Simulation summary

LaYH4 (space group P4/mmm), 1 + 1 superlattice; BEEF-vdW; density of states within about 0.4 eV of the Fermi level 0.294 states/eV per atom; Drude plasma energy (mean over directions) 3.802 eV; Drude plasma energy (in the basal plane) 3.790 eV; Drude plasma energy (along c) 3.825 eV; resistivity times mean free path, ρλ (mean over directions) 17.43 10⁻¹⁶ Ω m²; resistivity times mean free path, ρλ (in the basal plane) 17.17 10⁻¹⁶ Ω m²
Sr2Mg2SiGe (space group P4mm); PET-MAD-S 1.6 (machine-learned potential); volume 25.8 Å³ per atom
Ru2PtNi (space group Cmmm); LAK; density of states within about 0.2 eV of the Fermi level 1.440 states/eV per atom; mean Fermi velocity 3.718 10⁵ m/s
RbBa2O6At (space group R-3); HISS+SOC (remark: without LO-TO splitting); highest zone-center phonon 690 cm⁻¹
Si2Ta (space group #63); DFT-LDA; volume 14.5 Å³ per atom; vs measured: Si2Ta (P6422): volume 14.47 Å³/atom (diffraction)
BaCaOS (space group #186); r2SCAN meta-GGA; static dielectric constant 9.5
NaMoTl2F6 (space group Fm-3m), -1% biaxial strain in the (111) plane; DFT (PBEsol); magnetic moment 0.30 μB per atom
Al7AuSr2 (space group #115); r2SCAN meta-GGA; lattice constant a 4.362 Å; lattice constant c 11.41 Å; density 4.290 g/cm³; mean distance to the nearest neighbour 2.793 Å
Ga2O3 (space group #60), uniaxial strain ε = -2% along [001]; HSE06 hybrid DFT; longest distance from O to its first shell of neighbours 2.167 Å; mean transverse strain 0.617 %
FeO4V (space group #22); r²SCAN-L; density of states within about 0.4 eV of the Fermi level 0.195 states/eV per atom; largest spin moment on one atom 3.652 μB; vs measured: FeO4V (P-1): ordered moment 4.51 μB (for Fe, the largest of three sites, along the ellipse's major axis, at 2 K, by neutron diffraction)
anti-ReO3 Cu3N, biaxial ε∥ = +2.25%, (001) plane; HSE06 hybrid DFT; density 5.896 g/cm³; mean distance to the nearest neighbour 1.921 Å; shortest distance from N to its first shell of neighbours 1.891 Å; longest distance from N to its first shell of neighbours 1.952 Å; strain normal to the (001) plane -0.964 %; vs measured: unstrained Cu3N (D0_9, Pm-3m): density 5.84 g/cm³
Al4BaPd2Sr (space group #38); PET-OMAD-S (machine-learned potential); volume 22.8 Å³ per atom
Pb2S2Se3Sn3 (space group #44); DFT (PBEsol) (remark: doubtful: the cell and its end members may not have kept one structure); energy of mixing from Pb5S2Se3 and Sn5S2Se3 in the Immm structure 2.916 meV/atom
M'-LuO4Ta, +2.4% biaxial (100) strain at constant perpendicular cell length; r2SCAN meta-GGA; mean distance to the nearest neighbour 1.982 Å; shortest distance from Ta to its first shell of neighbours 1.880 Å; longest distance from Ta to its first shell of neighbours 2.164 Å
ZrTiV2N2 (space group Pm); DFT (PBEsol) (remark: without LO-TO splitting); highest zone-center phonon 627 cm⁻¹
AsCd2Ge2P3 (space group #5); WC; computed smallest direct gap 0.478 eV
AlNi2V (space group #225); OFR2; formation energy -0.40 eV per atom
Al3CoNiPt (space group #99); HSE06 hybrid DFT; volume 12.4 Å³ per atom
Ni4O8SiSn (space group #216), 2 GPa; HSE06 hybrid DFT; largest spin moment on one atom 1.731 μB
In2O3S3Si2 (space group #1); DFT (PBEsol); electron effective mass 0.53 electron masses
CsKNaSb (space group #164), -4.5% [11-20] uniaxial strain, lateral dimensions fixed; PET-OMat-S (machine-learned potential); lowest optical phonon at the zone centre (negative if imaginary) 32.19 cm⁻¹
Cs2Ge2O3 (space group #166); DFT (PBEsol); electron effective mass 0.26 electron masses
Al3As4Ga (space group #8); PET-OMAD-S (machine-learned potential); shear modulus (Hill average) 35.17 GPa; Young's modulus (Hill average) 90.17 GPa; Poisson's ratio (Hill average) 0.282; Vickers hardness (empirical estimate) 5.310 GPa; longitudinal speed of sound in a polycrystal 5.323 km/s; transverse speed of sound in a polycrystal 2.933 km/s
Au2Pt (space group #12); AM05; density of states within about 0.2 eV of the Fermi level 0.530 states/eV per atom